Calculated properties

With PBE, we obtain for HfCo3P2 (P6/mmm) a mean atomic volume of 12.3 Å³ per atom. With PBE, we obtain for LiO (P-62m) (remark: without LO-TO splitting) a highest-frequency Γ mode without LO–TO splitting of 861 1/cm. Experiment gives LiO (P63/mmc) a highest zone-centre phonon of 788 cm⁻¹ (powder, Raman). With PBE, we obtain for Ir$_4$GeSi (P-6m2, hexagonal) a ΔE$_f$ of -0.14 eV atom⁻¹. Calculations on AlGaSb$_2$ (R3m, rhombohedral) with PET-OMat-S+D3(BJ) (machine-learned potential) yield an elastic stiffness c44 of 25.48 GPa, a ν$_H$ of 0.257, a H$_V$ (empirical estimate) of 4.416 GPa, a polycrystalline longitudinal sound velocity of 4.282 km/s, a transverse acoustic velocity v$_T$ in polycrystalline form of 2.450 km/s and an elastic-constant Debye temperature T$_D$ of 263.8 K. In experiments on Al0.5Ga0.5Sb (alloy, F-43m), the Knoop hardness is 335 kgf/mm² (polycrystal). Calculations on LaLuSc2O6 (R32) (on the lattice of LaLuIn2O6) with PBEsol yield a m$_e$* of 0.62 m_e. With revPBE+D3(BJ), we obtain for InAl3N4 (P3m1) a ΔE$_f$ of -0.93 eV atom⁻¹. Calculations on GaInPAs (R3m, rhombohedral) with vdW-DF (remark: without LO-TO splitting) yield a highest-frequency Γ mode without LO–TO splitting of 294 1/cm. With PW91, we obtain for Sn$_8$CuPd (C222, orthorhombic) (+2.4% strain along [100], no Poisson relaxation) a computed band gap of 0.00 eV. With PET-MAD-S 1.6 (machine-learned potential), we obtain for AlTlMg$_2$Cl$_8$ (Cmmm, orthorhombic) (remark: without LO-TO splitting) a highest-frequency Γ mode without LO–TO splitting of 511 1/cm. Calculations on trimagnesium diphosphide (P-3m1, trigonal) with r2SCAN yield a direction-averaged hole mass m$_h$ (harmonic mean) of 0.353 m_e, a Voigt–Reuss–Hill shear modulus of 30.35 GPa, a Young's modulus (Voigt–Reuss–Hill average) of 78.89 GPa, an elastic stiffness c11 of 124.8 GPa and an elastic stiffness c12 of 56.53 GPa. With PBE, we obtain for AlIn3As4 (P-43m) (on the lattice of AlIn3P4) a frequency of the lowest Γ-point optical mode (negative values denote imaginary frequencies) of 28.89 1/cm. Calculations on Fe$_5$Sc$_2$C$_4$ (Pbam, orthorhombic) with PBE yield a largest atomic spin magnetic moment of 0.330 μB. Calculations on yttrium orthoscandate (P3m1, trigonal) with PBE (remark: doubtful: it includes the strain energy of another functional's geometry) yield a ΔE$_f$ of -3.43 eV atom⁻¹. Calculations on elemental tin (Imma, orthorhombic) (-4.5% biaxial strain parallel to (001)) with PBE yield a mean atomic volume of 27.6 Å³ per atom. Measurements on unstrained Sn (I41/amd) find a volume of 27.05 Å³/atom (diffraction). With PBE, we obtain for La2ScTiO6 (P4/mmm) (at 8 GPa) a mean atomic volume of 12.4 Å³ per atom. Calculations on Fe2CoNi3B6 (Amm2) with revTPSS yield a density of electronic states g(E) within roughly 0.4 eV on either side of the Fermi level of 0.408 states/eV per atom, a spin polarization ratio near the Fermi energy of -5.49 % and a largest atomic spin magnetic moment of 1.238 μB.